DFT results

Q: What does LDA give for Fe<sub>4</sub>Hf<sub>5</sub>Ge (P4/mmm, #123)?
A: The electronic DOS in a window of about ±0.2 eV centered on the Fermi energy is 0.521 states/eV per atom.

Task: estimate the HSE06 result for TiNaSe<sub>4</sub> (P2<sub>1</sub>/c, #14) (+3% biaxial strain in the (010) plane).
Answer: a 13.44 angstrom, lattice constant b 7.222 angstrom, c 13.49 angstrom, density 4.092 g cm⁻³, mean NN distance 2.485 angstrom and minimum first-shell distance around Na 3.005 angstrom

Task: estimate the SevenNet-l3i5 (machine-learned potential) result for AlSbO<sub>4</sub> (Cmcm, #63).
Answer: average volume per atom 11.9 Å^3/atom

Q: What does PBEsol give for PdAsSe (P213)?
A: The average volume per atom is 18.7 Å^3/atom.
Experimentally, PdAsSe (P213) has a volume of 18.87 Å³/atom (diffraction).

Q: What does LDA give for Ni<sub>3</sub>Pt<sub>2</sub>Co<sub>2</sub> (C2/m, #12) (remark: doubtful: it includes the strain energy of another functional's geometry)?
A: The ΔH<sub>f</sub> is -0.04 eV atom⁻¹.

Task: estimate the HSE06 result for NbBiO<sub>4</sub> (P2/c, #13).
Answer: computed band gap 3.34 eV
In experiments on NbBiO4 (phase not stated), the band gap is 3.5 eV.

Q: What does HLE17 give for CdCoAl4O8 (F-43m)?
A: The magnetization M is 0.21 μB per atom.

Q: What does PBEsol give for TiMnF<sub>6</sub> (Fm-3m, #225) (-1% biaxial strain in the (111) plane)?
A: The largest atomic spin magnetic moment is 4.515 μ_B, the E<sub>MAE</sub> (easy axis > 0) is 0.000 meV/atom, the volumetric magnetocrystalline anisotropy K<sub>mc</sub> (positive for easy axis, negative for easy plane) is 0.002 MJ/m³, the strain energy is 0.858 meV/atom and the mean in-plane stress σ<sub>∥</sub> (positive = tensile) is -0.712 GPa.